First-principles data

crystal, space group, system, method, calculated smallest direct gap [eV], measured
SrLi2GeS4, "I-42m, No. 121", biaxially strained by -0.8% in the (001) plane, PBE+D3, 2.128, "unstrained SrLi2GeS4 (tetragonal, I-42m): band gap 3.75 eV"
gallium(II) sulfide, "R-3m, No. 166", -, HSEsol, 2.371, "GaS (3-layer polytype, R-3m): band gap 2.55 eV (film, room-temperature photoluminescence)"
GaAsP2Se6, "P21, No. 4", -, rev-vdW-DF2, 0.605, -
Ga4TeSe3, "P3m1, No. 156", uniaxially strained by +0.75% along [11-20], HSE06@PBE, 0.761, -
magnesium tin nitride, "P3m1, No. 156", -, HSE03, 0.529, "MgSnN2 (alloy, Fm-3m): band gap 2.3 eV"
Cu2InAlO4, P2/m, -, GW (G0W0 from PBE), 2.395, -
pyrochlore cadmium pyrotantalate, -, biaxially strained by +3% in the (001) plane, SCAN, 2.622, -
TiSr2N2Br2, "I4/mmm, No. 139", at 15 GPa, HSE06, 1.331, -